Computed values

intermetallic Au5Ag2 [R-3m] was studied in PET-OMAD-S (machine-learned potential) (remark: without LO-TO splitting), where its maximum zone-center phonon frequency (no LO-TO splitting) equals 161 cm⁻¹.
NaCuTaNbO6 [R3] was studied in DFT-LDA (remark: without LO-TO splitting), where its maximum zone-center phonon frequency (no LO-TO splitting) equals 889 cm⁻¹.
ordered RbCl0.5Br0.5 [P4/mmm] (+3% biaxial strain in the (001) plane) was studied in GGA-PBE (remark: without LO-TO splitting), where its maximum zone-center phonon frequency (no LO-TO splitting) equals 114 cm⁻¹.
Within DFT-LDA, TiS2 [P-3m1] (remark: without LO-TO splitting) is found to have a maximum zone-center phonon frequency (no LO-TO splitting) of 389 cm⁻¹.
ordered In0.25Ga0.75Se0.5S0.5 [P3m1] was studied in PET-OMAD-S+D3(BJ) (machine-learned potential) (remark: without LO-TO splitting), where its maximum zone-center phonon frequency (no LO-TO splitting) equals 328 cm⁻¹.
ordered Sn0.5Ge0.25Si0.25O2 [Cmm2] was studied in GGA-PBE (remark: without LO-TO splitting), where its maximum zone-center phonon frequency (no LO-TO splitting) equals 783 cm⁻¹.
BaBe3O4 (barium beryllium oxide) [P-62c] was studied in revPBE (remark: without LO-TO splitting), where its maximum zone-center phonon frequency (no LO-TO splitting) equals 907 cm⁻¹.
SnHfO4 (tin hafnium oxide) [Cmmm] (on the lattice of SnGeO4) was studied in DFT-LDA (remark: without LO-TO splitting), where its maximum zone-center phonon frequency (no LO-TO splitting) equals 965 cm⁻¹.
Within GGA-PBEsol, wurtzite InN [P63mc] (+1.5% biaxial strain in the (0001) plane) (remark: without LO-TO splitting) is found to have a maximum zone-center phonon frequency (no LO-TO splitting) of 547 cm⁻¹. Measurements on InN (F-43m) find a highest zone-centre phonon of 457 cm⁻¹ (film, Raman scattering).
Within GFN1-xTB (tight binding), PtMoS4 (platinum molybdenum sulfide) [P-6m2] (remark: doubtful: it relaxed to a cell whose proportions differ from the given one's by over 8%; without LO-TO splitting) is found to have a maximum zone-center phonon frequency (no LO-TO splitting) of 353 cm⁻¹.
Within MACE-MPA-0 (machine-learned potential), Co2OS [P3m1] (remark: doubtful: it relaxed to a cell whose proportions differ from the given one's by over 8%; without LO-TO splitting) is found to have a maximum zone-center phonon frequency (no LO-TO splitting) of 342 cm⁻¹.
Within GGA-PBE, Ba2OTe [R-3m] (remark: without LO-TO splitting) is found to have a maximum zone-center phonon frequency (no LO-TO splitting) of 212 cm⁻¹.
Within non-SCC DFTB (tight binding), Si5C3 [P-43m] (+1.5% biaxial strain in the (001) plane) (remark: without LO-TO splitting) is found to have a maximum zone-center phonon frequency (no LO-TO splitting) of 730 cm⁻¹.
Within GGA-PBEsol, Sr2ZrNbO6 (strontium zirconium niobium oxide) [P4/mmm] (remark: without LO-TO splitting) is found to have a maximum zone-center phonon frequency (no LO-TO splitting) of 722 cm⁻¹.
Within GGA-PBEsol, Na6S5O [P31m] (-0.5% biaxial strain in the (0001) plane) (remark: without LO-TO splitting) is found to have a maximum zone-center phonon frequency (no LO-TO splitting) of 677 cm⁻¹.
Within PET-OMAD-S (machine-learned potential), HfMoN2 [P-6m2] (remark: without LO-TO splitting) is found to have a maximum zone-center phonon frequency (no LO-TO splitting) of 565 cm⁻¹.
Cd6TeS2Se3 [C2] was studied in PET-OMAD-S (machine-learned potential) (remark: without LO-TO splitting), where its maximum zone-center phonon frequency (no LO-TO splitting) equals 270 cm⁻¹.
PbSiGe2 [R3m] was studied in DFT-LDA (remark: without LO-TO splitting), where its maximum zone-center phonon frequency (no LO-TO splitting) equals 378 cm⁻¹.
Within MACE-MPA-0 (machine-learned potential), InGaPSb [Pmm2] (on the lattice of InGaAsSb) (remark: without LO-TO splitting) is found to have a maximum zone-center phonon frequency (no LO-TO splitting) of 275 cm⁻¹.
Cd3SSeTe [P3m1] was studied in GGA-PBE (remark: without LO-TO splitting), where its maximum zone-center phonon frequency (no LO-TO splitting) equals 251 cm⁻¹.
ferroselite (FeSe2) (+1.5% uniaxial strain along [001]) was studied in DFT-LDA (remark: doubtful; without LO-TO splitting), where its maximum zone-center phonon frequency (no LO-TO splitting) equals 327 cm⁻¹.
Within GFN1-xTB (tight binding), ordered Ga0.75Al0.25As [Cm] (-0.5% biaxial strain in the (001) plane) (remark: without LO-TO splitting) is found to have a maximum zone-center phonon frequency (no LO-TO splitting) of 328 cm⁻¹.
PbSi7C8 [P3m1] was studied in GFN1-xTB (tight binding) (remark: without LO-TO splitting), where its maximum zone-center phonon frequency (no LO-TO splitting) equals 876 cm⁻¹.
PtCoAl2 [Fm-3m] was studied in GGA-PBEsol (remark: without LO-TO splitting), where its maximum zone-center phonon frequency (no LO-TO splitting) equals 332 cm⁻¹.